Computed values

Compound; Symmetry; System; Theory; Remark; Result; measured
omega-Ta; -; -; PET-OMat-S (machine-learned potential); -; volume per atom 18.7 Å³/atom; Ta (P-421m): volume 18.41 Å³/atom (diffraction)
wurtzite ZnSe; P63mc; +3% biaxial strain in the (0001) plane, other dimensions held; PBEsol; doubtful; "direction-averaged optical dielectric constant 7.489; zero-frequency electronic refractive index (directional average) 2.737"; "unstrained ZnSe (F-43m): refractive index 2.4462 (polycrystal, at 2000 nm, 293 K); unstrained ZnSe (cubic, F-43m): electronic permittivity 5.9"
YCl; R-3m; on the lattice of ScCl; PBE+D3(BJ); -; "mean nearest-neighbour distance 2.678 Å; average distance from the Y site to its 3 nearest neighbors 2.678 Å"; -
monoclinic K2Hg3Ge2S8; C2, #5; ε_[100] = -3%, uniaxial; LAK; -; calculated E_g 2.07 eV; unstrained K2Hg3Ge2S8 (monoclinic, C2): band gap 2.7 eV
NiCu3; Pmmm; -3.6% biaxial strain in the (001) plane, other dimensions held; PBE; -; "DOS near E_F (about ±0.2 eV) 0.475 states/eV per atom; average electron speed at the Fermi level 5.292 10⁵ m/s; average in-plane normal stress (+ tensile, − compressive) -15.63 GPa"; -
tetragonal Ca5Fe2Cd intermetallic; I4/mcm, #140; -; PBE; -; heat of formation 0.10 eV per atom; -
tetragonal Sr2HfTiO6 (strontium hafnium titanium oxide); P4/mmm, #123; -; RPBE; -; volume per atom 13.6 Å³/atom; -
trigonal Cd2Zn2S3Se; P3m1, #156; -; MACE-MPA-0 (machine-learned potential); -; bulk modulus 53 GPa; -
CdZnS2; P3m1; +1.2% biaxial strain in the (10-10) plane; revPBE; -; calculated direct gap E_g,dir 1.288 eV; -
cubic Sr2ZrTiO6 (strontium zirconium titanium oxide); Fm-3m, #225; -; r²SCAN0; -; calculated direct gap E_g,dir 5.164 eV; -
cubic ZnAl2O4 (zinc aluminum oxide); Fd-3m, #227; at the lattice parameters of ZnGa2O4; SevenNet-0 (machine-learned potential); -; bulk modulus 130 GPa; unstrained ZnAl2O4 (normal spinel, Fd-3m): bulk modulus 202 GPa (powder)
MoS2; -; sheet, +1.5% uniaxial strain along a shortest lattice vector; PET-OMAD-S (machine-learned potential); -; lowest zone-center optical phonon frequency (negative if imaginary) 258.7 cm-1; -
tetragonal Ba2TiMnO6 (barium titanium manganese oxide); P4/mmm, #123; -; SevenNet-l3i5 (machine-learned potential); not the ground state; "Hill-averaged shear modulus G_H 93.32 GPa; isotropic Young's modulus in the Voigt–Reuss–Hill (VRH) scheme 231.0 GPa; C11 303.8 GPa; C12 91.63 GPa; C13 83.23 GPa; C33 215.2 GPa"; -
MgCd2ZnO4; P3m1; -; PBE; doubtful: the gap is so narrow that the bands may be inverted; directional harmonic mean hole mass ⟨1/m_h*⟩⁻¹ 0.335 m_0; -
tetragonal CuCdPb2O4 (copper cadmium lead oxide); P4mm, #99; -; rev-vdW-DF2; -; DOS near E_F (about ±0.2 eV) 0.252 states/eV per atom; -
monoclinic PtNi2 intermetallic; P2/m, #10; -; PBEsol; -; volume per atom 12.1 Å³/atom; -